DFT results

MnCa2LiH6 (Fm-3m) | DFT (r2SCAN) | mass density: 2.73 g cm⁻³ | formation energy with respect to competing phases: -6 meV atom⁻¹ | crystal binding energy relative to isolated atoms: 2.83 eV atom⁻¹
marcasite-type OsP$_2$ (Pnnm, orthorhombic), temperature: 300 | Boltzmann equation in r2SCAN | average lattice thermal conductivity at room temperature from the Boltzmann transport equation with r2SCAN: 39.09 W m-1 K-1
orthorhombic Sr(ClO$_2$)$_2$ (Amm2, orthorhombic) | DFT (r2SCAN) | calculated band gap: 2.01 eV
monoclinic MoO$_3$ (Pc, monoclinic) | r2SCAN+rVV10 | volume: 12.9 Å³/atom; vs experiment: MoO3 (Pnma): volume 12.68 Å³/atom (diffraction)
orthorhombic FeSb$_2$ (Pnnm, orthorhombic), no spin | DFT (r2SCAN) | volume: 19.8 Å³/atom; vs experiment: FeSb2 (Pnnm): volume 20.32 Å³/atom (diffraction)
NaLi5Sn2 (R3m) | DFT-PBEsol | volume: 19.0 Å³/atom
tetragonal K$_2$LaClF$_4$ (P4/mmm, tetragonal) | r2SCAN+rVV10 | calculated band gap: 5.72 eV
Li2Br3O2(ClO2) (P1) | r2SCAN+rVV10 (remark: without LO-TO splitting) | top zone-centre optical mode: 870 cm-1